Y3CuSe6 (P-1) by PBEsol -> calculated band gap 0.00 eV
KSrBi (P4/nmm) by r2SCAN (remark: doubtful) -> hole mass (harmonic mean over directions) 1.451 m_e
Pd3Cu3Au2 (Cmmm), +2% equibiaxial strain in (001) by PBEsol -> calculated band gap 0.00 eV
CeFeC2 (Cc) by r2SCAN (remark: doubtful: the gap is so narrow that the bands may be crossed or inverted) -> calculated band gap 0.07 eV
KOsAlH6 (P312) by PBEsol -> lowest optical phonon at the zone centre (negative if imaginary) 67.92 cm⁻¹
Ag3Mn3VS8 (R-3m), under biaxial strain of +1.5% in the (0001) plane, other dimensions fixed by PBEsol -> density of states within about 0.4 eV of the Fermi level 0.555 states/eV per atom, spin polarisation near the Fermi level 20.93 %, largest spin moment on one atom 3.341 μB, energy relative to the unstrained cell 2.783 meV/atom, mean in-plane stress, positive in tension 1.646 GPa
SnGeSc4S8 (R3m), same cell size and shape as SnGeSc4Se8 by LDA -> hole mass (harmonic mean over directions) 1.245 m_e
SiO2 (Fd-3m) by PBEsol -> volume 17.1 Å³/atom; vs expt.: volume = 15.04 Å³/atom (diffraction)